Calculations on Ge3Si2C [P3m1, trigonal] with GFN1-xTB (tight binding) yield an atomic volume of 19 Å³/atom.
Calculations on hexagonal palladium silicide (-2% (10-10) biaxial strain) with r²SCAN yield an atomic volume of 14 Å³/atom. Experiment gives unstrained Pd2Si (P-62m) a volume of 13.94 Å³/atom (diffraction).
Calculations on the hafnium titanium tungsten carbide Hf2TiW3C2 [P3m1, trigonal] with r²SCAN yield an atomic volume of 15 Å³/atom.
Calculations on B2 CuTi with SevenNet-l3i5 (machine-learned potential) yield an atomic volume of 15 Å³/atom. Experiment gives CuTi (P4/mmm) a volume of 14.08 Å³/atom (diffraction).